* L12 Pd3Ti: PET-OMat-S (machine-learned potential) lowest optical phonon at the zone centre (negative if imaginary) 127.0 cm⁻¹
* wurtzite BeO in P63mc, -1% biaxial strain in the (0001) plane: DFT-PBEsol lattice constant a 2.668 Å, lattice constant c 4.392 Å, density 3.068 g/cm³, mean distance to the nearest neighbour 1.634 Å, shortest distance from O to its first shell of neighbours 1.634 Å, longest distance from O to its first shell of neighbours 1.652 Å [experimental value: unstrained BeO (P63mc): density 3000 kg/m³ (300 K); unstrained BeO (alpha, P63mc): a = 2.698, c = 4.377 Å (298 K)]
* yttrium gallium nitride YGaN2 in No. 115: DFT (LDA) volume 14 Å³ per atom
* lanthanum phosphide in No. 194: DFT-PBEsol volume 27 Å³ per atom [experimental value: LaP (Fm-3m): volume 27.18 Å³/atom (diffraction)]
* B2 cobalt aluminide, at p = 12 GPa: PET-OMAD-S (machine-learned potential) volume 11 Å³ per atom
* Ta-W-Mo compound TaW2Mo in No. 216: DFT-PBEsol lowest optical phonon at the zone centre (negative if imaginary) 172.1 cm⁻¹, electrons' mean free path at 300 K 20.39 nm
* scandium carbide Sc4C3 in No. 166: PET-OMat-S+D3(BJ) (machine-learned potential) volume 16 Å³ per atom
* Ru-Rh-Ni compound Ru2RhNi in No. 156: DFT-PBEsol density 11.82 g/cm³, mean distance to the nearest neighbour 2.555 Å, lattice constant a 2.669 Å, lattice constant c 8.283 Å, mean distance from the Rh site to its 12 nearest neighbours 2.639 Å